{"formula": "pyrochlore La2Ti2O7", "sg": "Fd-3m, cubic", "xc": "DFT (PBEsol)", "volume [Å³/atom]": 13, "measured": "La2Ti2O7 (P21): volume = 12.65 Å³/atom (diffraction)"}
{"formula": "LaYTa2O8", "sg": "C2, monoclinic", "xc": "RPBE", "me* [m₀]": 1.38}
{"formula": "TaRu2Ag", "sg": "Fm-3m, cubic", "case": "at 5 GPa", "xc": "MACE-MPA-0 (machine-learned potential)", "volume [Å³/atom]": 15}
{"formula": "scheelite-type CaMoO4", "sg": "I41/a, tetragonal", "case": "-1% biaxial strain in the (001) plane", "xc": "HSE06@PBE", "calculated smallest valence-to-conduction band gap at the same k-point [eV]": 5.266, "measured": "unstrained CaMoO4 (I41/a): band gap = 4.76 eV (single crystal, optical absorption edge)"}
{"formula": "PbCdS2", "sg": "P3m1, trigonal", "xc": "DFT (LDA)", "ΔHf [eV per atom]": -0.5}
{"formula": "γ-Si3N4", "sg": "Fd-3m", "xc": "B3LYP", "calculated energy gap [eV]": 5.3, "measured": "band gap = 4.85 eV (powder, soft X-ray emission and absorption)"}
{"formula": "Hf3NbTi2C6", "sg": "C2/m, monoclinic", "xc": "PET-MAD-S 1.6 (machine-learned potential)", "volume [Å³/atom]": 11}
{"formula": "ordered W0.875Mo0.125", "sg": "P-4m2, tetragonal", "case": "-3% uniaxial strain along [110]", "xc": "DFT (PBEsol)", "density of states within about 0.2 eV of the Fermi energy [states/eV per atom]": 0.346, "elastic strain energy [meV atom⁻¹]": 14.70, "uniaxial stress (+ tensile, − compressive) [GPa]": -9.924}
{"formula": "Fe3CoAu2", "sg": "P3m1, trigonal", "xc": "PET-OMat-S (machine-learned potential)", "remark": "without LO-TO splitting", "ω_max(Γ) [cm^-1]": 235}
{"formula": "Ta2NbSbO10", "sg": "Amm2, orthorhombic", "xc": "DFT (PBE)", "me* [m₀]": 1.40}
{"formula": "InSn", "sg": "P63/mmc, hexagonal", "case": "+1% biaxial strain in the (11-20) plane", "xc": "DFT (PBEsol)", "remark": "doubtful", "average Fermi velocity [10⁵ m/s]": 10.96}
{"formula": "SnHfSiO6", "sg": "P2, monoclinic", "case": "at 1.5 GPa", "xc": "DFT (PBEsol)", "largest Sn–ligand distance in the first coordination shell [angstrom]": 1.923, "volume change [%]": -2.031}
{"formula": "CrMn3O8", "sg": "P63mc, hexagonal", "xc": "PBE+U", "ΔHf [eV per atom]": -1.8}
{"formula": "Ca2ZrHfO6", "sg": "I4/m, tetragonal", "xc": "PBE+U", "calculated smallest valence-to-conduction band gap at the same k-point [eV]": 3.937}
{"formula": "ordered Hf0.75Zr0.25O2", "sg": "Pmm2, orthorhombic", "case": "+2.25% biaxial strain in the (100) plane, other dimensions held", "xc": "DFT (PBEsol)", "remark": "doubtful: the result may have an error that comes from the set-up or the analysis", "me* [m₀]": 1.00}
{"formula": "GaAl2Sb2As", "sg": "Imm2, orthorhombic", "case": "+1% biaxial strain in the (001) plane", "xc": "DFT (PBE)", "volume [Å³/atom]": 28}
{"formula": "ordered Ga0.5Al0.5As", "sg": "Pmn21, orthorhombic", "xc": "DFT (r2SCAN)", "volume [Å³/atom]": 23}
{"formula": "InGaPSb", "sg": "P3m1", "case": "-2.4% biaxial strain in the (0001) plane", "xc": "DFT (PBE)", "remark": "doubtful: so small a gap may close between the k-points", "calculated energy gap [eV]": 0.0}
{"formula": "ZrSeTe", "case": "2D sheet, +2% biaxial strain in its plane", "xc": "MS2", "elastic strain energy [meV atom⁻¹]": 4.607, "mean normal membrane stress (tension positive) [N/m]": 1.144}
{"formula": "ordered Mg0.75Zn0.25O", "sg": "C2/m, monoclinic", "xc": "HSE06@PBE", "calculated energy gap [eV]": 4.9}
{"formula": "LaLuAl2O6", "sg": "R32", "case": "-1.2% biaxial strain in the (0001) plane", "xc": "DFT (r2SCAN)", "remark": "doubtful", "reciprocal of the direction-averaged inverse hole effective mass [m₀]": 1.727}
{"formula": "NbCrAlC", "sg": "P63mc", "xc": "DFT (PBEsol)", "volume [Å³/atom]": 13}
{"formula": "AuGaAsCl", "sg": "I212121, orthorhombic", "xc": "MACE-MPA-0 (machine-learned potential)", "lowest Γ-point phonon frequency excluding acoustic modes (imaginary reported as negative) [cm^-1]": 30.87}
{"formula": "WMoC", "sg": "Pnc2, orthorhombic", "case": "+3% uniaxial strain along [100]", "xc": "DFT (r2SCAN)", "volume [Å³/atom]": 13}
{"formula": "Y3O4Cl", "sg": "P4/mmm, tetragonal", "xc": "DFT (PBE)", "remark": "doubtful: it includes the strain energy of another functional's geometry", "ΔHf [eV per atom]": -3.3}
{"formula": "ordered GaP0.5As0.5", "sg": "C2/m, monoclinic", "xc": "revPBE", "volume [Å³/atom]": 24}
{"formula": "YNi2Ga2C", "sg": "I4/mmm", "xc": "DFT (PBE)", "density of states within about 0.2 eV of the Fermi energy [states/eV per atom]": 0.460, "direction-averaged Drude plasma frequency [eV]": 3.971, "free-carrier plasma energy in the ab plane [eV]": 3.838, "Drude plasma frequency for light polarized along c [eV]": 4.224, "direction-averaged ρλ [10⁻¹⁶ Ω m²]": 14.20, "ρλ perpendicular to the c-axis [10⁻¹⁶ Ω m²]": 15.83}
{"formula": "SrSnO2", "sg": "P4mm, tetragonal", "xc": "DFT (PBEsol)", "remark": "doubtful", "reciprocal of the direction-averaged inverse hole effective mass [m₀]": 0.654}
{"formula": "Ru5Cu2Al7", "sg": "P4/mmm, tetragonal", "xc": "PET-OMat-S (machine-learned potential)", "remark": "without LO-TO splitting", "ω_max(Γ) [cm^-1]": 392}
{"formula": "LiBiTeO6", "sg": "Imma", "xc": "DFT (r2SCAN)", "ΔHf [eV per atom]": -1.1}
{"formula": "BiScAl2O6", "sg": "I-42m", "xc": "PBEsol0", "calculated energy gap [eV]": 4.4}
{"formula": "KAu3S2", "sg": "C2/m, monoclinic", "case": "+1.5% uniaxial strain along [001]", "xc": "PET-MAD-S 1.6 (machine-learned potential)", "elastic strain energy [meV atom⁻¹]": 0.250, "uniaxial stress (+ tensile, − compressive) [GPa]": 0.179}